DFT results

PBEsol run on Y (yttrium) (Fm-3m), under 6 GPa pressure finished: volume = 27.3 Å^3/atom [observed: Y (P63/mmc) at ambient pressure: volume 33.18 Å³/atom (diffraction)]
PBE+U run on AgGdGe2O6 (C2/c) finished: net magnetic moment μ = 0.70 Bohr magnetons per atom
r2SCAN+D4 run on HInO2 (Pmn21) finished: harmonic average of the effective mass of holes over crystal directions = 1.138 m_e
r²SCAN run on AgPtZr2 (P4/mmm), at the lattice parameters of Zr2PtCu finished: density of states within about 0.2 eV of the Fermi energy = 0.902 states/eV per atom, avg. Fermi velocity vF = 4.325 10⁵ m/s
PBEsol run on paraelectric lithium metaniobate, under 6 GPa pressure finished: a-axis length = 5.122 Å, c = 13.49 Å, ρ = 4.808 g cm⁻³, average nearest-neighbor distance = 1.923 Å, shortest Li–neighbor distance in the first coordination shell = 1.912 Å, maximum first-shell bond length around lithium = 1.912 Å [observed: LiNbO3 (R-3c) at ambient pressure: a = 5.138, c = 13.499 Å (diffraction); LiNbO3 (R3c) at ambient pressure: density 4.7 g/cm³ (single crystal, Li-deficient)]
HSE06 run on SrSnO3 (strontium tin oxide) (Pm-3m), under 20 GPa pressure finished: calculated E_gap = 4.17 eV [observed: SrSnO3 (orthorhombic perovskite, Pnma) at ambient pressure: band gap 4.27 eV (indirect)]
PBE run on ZrCo2 (Fd-3m) (remark: without LO-TO splitting) finished: maximum zone-center phonon frequency (no LO-TO splitting) = 295 cm-1
PBEsol run on W3Ta4ZrC8 (R3m) finished: volume = 10.9 Å^3/atom
PBEsol run on CrTiN2 (P4/mmm), +2.4% equibiaxial strain in (110), other strain components zero finished: density of states within about 0.2 eV of the Fermi energy = 0.391 states/eV per atom, avg. Fermi velocity vF = 5.067 10⁵ m/s, spin polarisation near the Fermi level = 0.19 %, maximum spin magnetic moment on a single atom = 2.147 μB, ⟨σ∥⟩ (tension positive) = 14.90 GPa
r²SCAN run on PtS2 (platinum disulphide), atomically thin sheet finished: lowest zone-center optical phonon frequency (negative if imaginary) = 297.2 cm-1
PBEsol run on Ba3ZrNb2O9 (Cmmm) finished: formation energy per atom = -3.14 eV/atom
Stillinger-Weber (force field) run on Cd3SSeTe (Cm), Cm site ordering, fraction of unlike pairs = 57% finished: volume = 28.6 Å^3/atom
PET-OMat-S (machine-learned potential) run on Bi2Sn2Ni3 (Cm) (remark: without LO-TO splitting) finished: maximum zone-center phonon frequency (no LO-TO splitting) = 206 cm-1
PBE+D3 run on GeSi2N4 (P21/m), -1.6% isotropic strain within the (001) plane finished: harmonic average of the effective mass of holes over crystal directions = 1.229 m_e
LDA run on Ce3Al (Pm-3m) finished: formation energy per atom = -0.09 eV/atom [observed: Ce3Al (P63/mmc): formation enthalpy -108 kJ/mol (powder, 300 K, direct isoperibol calorimetry)]
rev-vdW-DF2 run on Mo2SeTe3 (P3m1) finished: calculated direct band gap = 0.812 eV
PBE run on Al3In2Sc3N8 (C2/m), C2/m site ordering, fraction of unlike pairs = 33% finished: calculated direct band gap = 1.661 eV
r2SCAN+D3(BJ) run on BeIBr (Ima2), -3.6% isotropic strain within the (001) plane finished: calculated direct band gap = 4.864 eV
PBEsol run on Cu2Pt (P-3m1), at the lattice parameters of PtNi2 finished: density of states within about 0.2 eV of the Fermi energy = 0.331 states/eV per atom, avg. Fermi velocity vF = 8.702 10⁵ m/s, Drude ħω_p (rms average over x, y and z) = 7.449 eV, intraband plasma energy for polarisation parallel to the basal plane = 7.878 eV, unscreened plasma frequency along c = 6.505 eV, ρ0λ averaged over transport directions = 7.905 10⁻¹⁶ Ω m²
r2SCAN0 run on TiHfY2O7 (Cm), under 5 GPa pressure finished: calculated direct band gap = 5.465 eV
PBE+D3(BJ) run on WNbSe3Te (P3m1), -1.5% isotropic strain within the (0001) plane finished: a-axis length = 3.335 Å, c = 13.08 Å, ρ = 8.453 g cm⁻³, average nearest-neighbor distance = 2.588 Å, shortest W–neighbor distance in the first coordination shell = 2.544 Å, maximum first-shell bond length around tungsten = 2.547 Å
SevenNet-l3i5 (machine-learned potential) run on TiV3O8 (C2/m), +0.75% shear strain between [100] and [010] finished: ΔE vs. the undeformed cell = 0.144 meV/atom, shear stress = 0.589 GPa
PBE run on β-AlGaO3, uniaxially strained by -3% along [010] finished: volume = 10.3 Å^3/atom
PBEsol run on rock-salt germanium(II) selenide finished: volume = 21.4 Å^3/atom [observed: GeSe (Pnma): volume 22.91 Å³/atom (diffraction)]
r²SCAN run on Ti2LaKO6 (P4/mmm), at the lattice parameters of KLaHf2O6 finished: average nearest-neighbor distance = 2.210 Å, average distance from the Ti site to its 6 nearest neighbors = 2.062 Å
PBEsol run on ScInN2 (R-3m) finished: harmonic average of the effective mass of holes over crystal directions = 0.403 m_e, shear modulus (VRH average) = 110.1 GPa, Hill-averaged Young's modulus = 278.3 GPa, elastic stiffness constant C11 = 384.5 GPa, elastic stiffness constant C12 = 114.2 GPa
PBEsol run on AlFeLa2O6 (R-3) finished: formation energy per atom = -2.94 eV/atom
PBE run on In2KCSb (P4mm) (remark: without LO-TO splitting) finished: maximum zone-center phonon frequency (no LO-TO splitting) = 329 cm-1
Tersoff (force field) run on Ge2Si (C2/m), at 4 GPa finished: volume = 20.8 Å^3/atom
PET-OMat-S+D3(BJ) (machine-learned potential) run on VCl2 (vanadous chloride) (C2/m) (remark: doubtful: it relaxed to a cell whose proportions differ from the given one's by over 8%) finished: volume = 20.8 Å^3/atom
r²SCAN run on WMoZrHf3N6 (R3), +1.2% isotropic strain within the (0001) plane finished: calculated E_gap = 0.00 eV
optB86b-vdW run on SnGeSi2O8 (Pmmm) (remark: doubtful: it includes the strain energy of another functional's geometry) finished: formation energy per atom = -2.19 eV/atom